compound & symmetry & case & theory & volume [Å³ per atom] & lab value \\
\hline
hexagonal close-packed La & - & - & SevenNet-l3i5 (machine-learned potential) & 37 & La (Fm-3m): volume 37.30 Å³/atom (diffraction) \\
Sr2Pt3LiSb4 & P-4m2 & - & r²SCAN+SOC & 24 & - \\
Zn6Hg2S6TeSe & Imm2 & +1.6% biaxial strain in the (001) plane & r²SCAN & 23 & - \\
Na2PtC6N6 & P-31m & - & PET-OMAD-S (machine-learned potential) & 17 & - \\
Fe$_{10}$InSn & No. 12 & - & GGA-PBEsol & 12 & - \\
BaCaSeTe & No. 160 & - & PET-OMAD-S+D3(BJ) (machine-learned potential) & 32 & - \\
Pb4Sn2STe5 & P3m1 & - & DFT-LDA & 30 & - \\
Sn$_{5}$TeSe$_{4}$ & No. 12 & P = 3 GPa & PET-OMAD-S (machine-learned potential) & 26 & - \\